tetragonal Sb2CrO2S3 in I4/mmm, ferromagnetic (001) planes stacked antiferromagnetically by HISS => calculated band gap 0.00 eV
tetragonal TiNi6Ga in P4/mmm, +3.6% shear, axes [100] and [001] by DFT (r2SCAN) => calculated band gap 0.00 eV
rock salt InP, ε_[110] = +0.8%, uniaxial by HSE03 => calculated band gap 0.00 eV; vs lab value: unstrained InP (F-43m): band gap = 1.42 eV (Varshni fit to 0 K)
Mg2GeS4 in P-3m1, on the lattice of Mg2SiS4 by DFT (r2SCAN) => calculated band gap 2.21 eV
B4NP2As in P3m1, at 2.5 GPa by hybrid DFT (HSE06) => calculated band gap 0.62 eV
Ti2Fe2RhPdAl2 in P-4m2 by HSE12s => calculated band gap 0.00 eV
monoclinic VFe2S4 in Cm by PBEsol+DMFT => calculated band gap 0.00 eV
tetragonal Ta5Mn4Fe in P4/mmm by DFT (r2SCAN) => calculated band gap 0.00 eV
rhombohedral V3CoGaTe8 in R3m by hybrid DFT (HSE06) => calculated band gap 0.00 eV
tetragonal Nb5Si3 in I4/mcm by PBEsol+DMFT => calculated band gap 0.00 eV; vs lab value: band gap = 0 eV (metallic, no gap)
YHfPt2 in P4/mmm by revTPSS => calculated band gap 0.00 eV
tetragonal Pb2HfNbO6 in P4/mmm, 33% unlike-species pairs, P4/mmm ordering by hybrid DFT (HSE06) => calculated band gap 0.00 eV
trigonal Ba2MnO3 in P-3m1 by hybrid DFT (HSE06) (remark: doubtful: two programs disagree under PBEsol) => calculated band gap 2.75 eV
pyrite-type MgSe2 by HSE03 => calculated band gap 2.46 eV
tetragonal AuIn4 in I41/a, keeping the AuSn4 lattice by DFT (r2SCAN) => calculated band gap 0.00 eV
tetragonal Ca4Hf3O10 in I4/mmm by DFT (r2SCAN) => calculated band gap 4.13 eV